First-principles data

According to HSE12, rhombohedral KLiTlSb (R3m, rhombohedral) has a calculated smallest valence-to-conduction band gap at the same k-point of 1.415 eV. According to HSE06+D3, a sheet of Sb2SSe2 (R-3m) (1 layer) has a calculated smallest valence-to-conduction band gap at the same k-point of 1.198 eV. Measurements on Sb2SSe2 (alloy, Pnma) find a band gap of 1.25 eV (nanostructure, optical absorption). At the mBEEF level, the (110) surface of FrK2As (Fm-3m) (11.7 Å film) shows a calculated smallest valence-to-conduction band gap at the same k-point of 0.312 eV. At the DFT-PBEsol level, a (11-20) slab of In3Te2 (≈9 Å thick, In → Sc substitution at the outermost In sites) shows a calculated smallest valence-to-conduction band gap at the same k-point of 0.591 eV. According to DFT-PBEsol, the orthorhombic BeZn2S3(010) surface (Imm2, orthorhombic) (d_slab = 11.0 Å) has a calculated smallest valence-to-conduction band gap at the same k-point of 2.912 eV. At the HISS+SOC level, orthorhombic K2PdS2 (Cmc21, orthorhombic) shows a calculated smallest valence-to-conduction band gap at the same k-point of 3.300 eV. At the MS-PBEl level, the (001) surface plane of monoclinic calcium metavanadate (CaV2O6) (C2/c, monoclinic) (d_slab = 11.1 Å) shows a calculated smallest valence-to-conduction band gap at the same k-point of 2.999 eV. According to DFT (r2SCAN), the (100) surface of Al3PAs2 (C2) (17.8 Å film) has a calculated smallest valence-to-conduction band gap at the same k-point of 1.344 eV. According to hybrid DFT (HSE06), Cs2AgIrCl6 (Fm-3m) has a calculated smallest valence-to-conduction band gap at the same k-point of 2.149 eV. According to DFT (LDA), a 2D sheet of monoclinic nickel disulphide (NiS2) (P21/c, monoclinic) (thickness of 4 layers) (remark: doubtful: the gap is so narrow that the bands may be crossed or inverted) has a calculated smallest valence-to-conduction band gap at the same k-point of 0.465 eV. According to HSE03, the tetragonal Mg2ZnN2(110) surface (I4/mmm, tetragonal) (d_slab = 8.8 Å) has a calculated smallest valence-to-conduction band gap at the same k-point of 1.872 eV. At the r²SCAN+D3(BJ) level, trigonal YInSe3 (P3m1, trigonal) shows a calculated smallest valence-to-conduction band gap at the same k-point of 1.038 eV. According to hybrid DFT (HSE06), the tetragonal Rb2NiH4(100) surface (I4/mmm, tetragonal) (d_slab = 14.6 Å) has a calculated smallest valence-to-conduction band gap at the same k-point of 2.843 eV. At the HISS+SOC level, tetragonal Sr5O4 (I4/m, tetragonal) shows a calculated smallest valence-to-conduction band gap at the same k-point of 1.642 eV and a mh* (harmonic average over directions) of 0.625 m_0. At the HISS level, tetragonal Ba2InO3Cl (P4/nmm, tetragonal) shows a calculated smallest valence-to-conduction band gap at the same k-point of 4.977 eV. According to HSE06+D3, a sheet of In5GaTeSe5 (Cm) (1 layer) has a calculated smallest valence-to-conduction band gap at the same k-point of 2.189 eV. According to TASK, the tetragonal K2MgH4(001) surface (I4/mmm, tetragonal) (d_slab = 13.4 Å) (remark: doubtful: the result may have an error that comes from the set-up or the analysis) has a calculated smallest valence-to-conduction band gap at the same k-point of 3.768 eV. According to hybrid DFT (HSE06), the (11-20) surface of GaBNP (P3m1) (6.4 Å film) has a calculated smallest valence-to-conduction band gap at the same k-point of 2.441 eV. At the HSE03 level, monoclinic Cs2SrPb2Se4 (C2/m, monoclinic) shows a calculated smallest valence-to-conduction band gap at the same k-point of 1.589 eV and a mh* (harmonic average over directions) of 0.952 m_0. According to hybrid DFT (HSE06), the rhombohedral Li4SrBi2(11-20) surface (R-3m, rhombohedral) (d_slab = 11.9 Å) has a calculated smallest valence-to-conduction band gap at the same k-point of 1.109 eV. At the hybrid DFT (HSE06) level, a (11-20) slab of Cs3K2AuAs2 (roughly 9 angstroms thick, using the ordered phase's crystallographic axes, outermost gold atoms replaced by copper) shows a calculated smallest valence-to-conduction band gap at the same k-point of 0.619 eV. At the OFR2 level, the (100) surface plane of monoclinic hafnium(IV) oxide (HfO2) (C2/m, monoclinic) (d_slab = 7.7 Å) shows a calculated smallest valence-to-conduction band gap at the same k-point of 4.123 eV. Experimentally, bulk HfO2 (phase not stated) has a smallest direct gap of 5.9 eV. At the HISS+SOC level, the tetragonal Li2BaGeO4(100) surface (I-42m, tetragonal) (d_slab = 13.4 Å) shows a calculated smallest valence-to-conduction band gap at the same k-point of 5.300 eV. At the HISS level, the (11-20) surface of InAl4P4As (R3m) (5.9 Å film) shows a calculated smallest valence-to-conduction band gap at the same k-point of 1.394 eV. At the HSE12s level, the monoclinic PbSnSSe(010) surface (P21/m, monoclinic) (d_slab = 4.2 Å) shows a calculated smallest valence-to-conduction band gap at the same k-point of 2.041 eV. According to HSEsol, the orthorhombic CdZn4SeTe4(100) surface (Imm2, orthorhombic) (d_slab = 8.6 Å) has a calculated smallest valence-to-conduction band gap at the same k-point of 2.485 eV. At the DFT (r2SCAN) level, the monoclinic KAs2(010) surface (C2/m, monoclinic) (d_slab = 10.9 Å) shows a calculated smallest valence-to-conduction band gap at the same k-point of 0.290 eV. According to hybrid DFT (HSE06), tetragonal Ga5As4Sb (I-4m2, tetragonal) has a calculated smallest valence-to-conduction band gap at the same k-point of 0.920 eV. According to DFT (r2SCAN), BaTeO4 (P21/c) has a calculated smallest valence-to-conduction band gap at the same k-point of 3.105 eV. At the PBEsol+D3(BJ) level, the (001) surface of NaCdAs (Pnma) (8.0 Å film) shows a calculated smallest valence-to-conduction band gap at the same k-point of 0.152 eV. According to hybrid DFT (HSE06), monoclinic KAl2NbO6 (C2/c, monoclinic) has a calculated smallest valence-to-conduction band gap at the same k-point of 5.842 eV. At the BEEF-vdW level, the (110) surface of BaScAuTe3 (Cmcm) (4.2 Å film) (remark: doubtful: the cells may differ in a second way, such as a distortion that only some of them made, so their differences needn't come from the stated change) shows a calculated smallest valence-to-conduction band gap at the same k-point of 0.422 eV.